Sc3Ni6Si2 in Im-3m; r2SCAN meta-GGA; magnetic moment: 0.00 μB/atom
BaAcCu4 in C2/m; r2SCAN meta-GGA; shear modulus G: 17 GPa; Young's modulus: 47 GPa
Cr3Nb9S16 in P2_1, (010) surface; r2SCAN meta-GGA; surface energy per unit area: 0.96 J/m^2
Ti16Cu11P16S8 in P-3m1; r2SCAN meta-GGA; volume per atom: 15.4 Å^3/atom
α-manganese bismuth, (21-30) surface; r²SCAN+rVV10; electron work function: 4.26 eV
Ti7Pt2C6 in P-3m1; r2SCAN meta-GGA; bulk modulus: 236 GPa
cobalt monogermanide in P6/mmm; r2SCAN meta-GGA; magnetic moment: 0.00 μB/atom
Ga3Si4S3 in P3m1, interstitial H atom (H_i); r²SCAN+rVV10, against HSE06's band edges; donor CTL below the CB minimum: 0.92 eV; acceptor level position above Ev: 0.34 eV; ionisation energy of the defect's deepest level with respect to the closer band edge: 0.34 eV; formation energy of interstitial H⁺ with the Fermi level at the valence band maximum: 1.46 eV
Th3SiS8 in I-42m; r²SCAN+rVV10; magnetic moment: 0.00 μB/atom
TlCuGaO4 in P2_1/m; r2SCAN meta-GGA; crystallographic density Dx: 7.86 g cm⁻³; E_coh: 4.10 eV/atom
Be3AlN3 in R3m; r2SCAN meta-GGA; formation energy: -1.25 eV/atom
LiScHf4Zr15O39 in P1; r2SCAN meta-GGA; crystallographic density Dx: 6.49 g cm⁻³; formation energy ΔEcp relative to the most competing phases: 37 meV/atom; E_coh: 7.44 eV/atom
Cu(NO3)2 in P41212; r²SCAN+U+rVV10; formation energy: -0.39 eV/atom; vs expt.: Cu(NO3)2 (phase not stated): formation enthalpy = -303 kJ/mol (298 K)
scandium molybdate in R-3c; HSE06 hybrid DFT; calculated Eg: 5.11 eV
germanium telluride in R-3m; r²SCAN+rVV10; volume per atom: 28.5 Å^3/atom; vs expt.: GeTe (Fm-3m): volume = 26.81 Å³/atom (diffraction)
Sn9Sb6OSe2 in P1; r2SCAN meta-GGA; shear modulus G: 12 GPa; Young's modulus: 32 GPa
lutetium oxyhydride in Pnma; r2SCAN meta-GGA; volume per atom: 11.7 Å^3/atom
Cu3ScTe3 in Imm2; r²SCAN+rVV10; crystallographic density Dx: 6.12 g cm⁻³; formation energy ΔEcp relative to the most competing phases: 94 meV/atom; E_coh: 3.91 eV/atom
IrPd11Au4Sn10Sb6 in P-3m1; DFT-LDA; volume per atom: 19.9 Å^3/atom
Ca3CoO4 in I-43m; r2SCAN meta-GGA; formation energy: -2.63 eV/atom
Y3Zr2Sn3 in P63/mcm, (10-10) surface; r2SCAN meta-GGA; surface energy per unit area: 1.32 J/m^2
Fe3Co5NiGaSi2 in Pmn21, (010) surface; RPBE; RPBE ΔE_ads(*H): -0.58 eV; energy of adsorption of OH (GGA-RPBE): -0.11 eV; RPBE adsorption energy of H relative to that of OH: -0.47 eV
TlZr2AsSe2 in R-3m; r²SCAN+rVV10; magnetic moment: 0.00 μB/atom
Fe7AlB6 in P-1; r2SCAN meta-GGA; magnetic moment: 1.04 μB/atom
SrPt3O6 in Cmmm, ion: O, by: vacancy, directions: 1; r²SCAN (on a learned potential's structures, which DFT didn't relax again where its forces were small, with any size correction from that potential's own relaxations); diffusion barrier of oxygen vacancies along the easiest route: 2.68 eV
indium in Fm-3m, (111) surface; r²SCAN+rVV10; surface energy per unit area: 0.50 J/m^2; vs expt.: In (I4/mmm): mean surface energy = 0.63 J/m² (generally measured just below the melting point)
B1 sodium fluoride; HSE06 hybrid DFT; calculated smallest direct band-gap energy Eg,dir: 8.73 eV; vs expt.: band gap = 11.5 eV (approximate)
ZnBeS2 in Pmn21; HSE06 hybrid DFT; calculated smallest direct band-gap energy Eg,dir: 4.50 eV
CsLuO2 in R-3m; r2SCAN meta-GGA; calculated Eg: 2.72 eV
Cu11As in P4/mmm, (113) surface; r2SCAN meta-GGA; surface energy per unit area: 1.31 J/m^2
α-alumina in R-3c; r2SCAN meta-GGA; crystallographic density Dx: 3.99 g cm⁻³; formation energy ΔEcp relative to the most competing phases: -313 meV/atom; E_coh: 6.45 eV/atom; vs expt.: density = 4 g/cm³ (corundum, ruby), cohesive energy = 6.38 eV per atom (rhombohedral, atomization enthalpy at 298 K, thermochemical cycle)
FeAsO4·H2O in C2/c; r²SCAN+U; bulk modulus: 64 GPa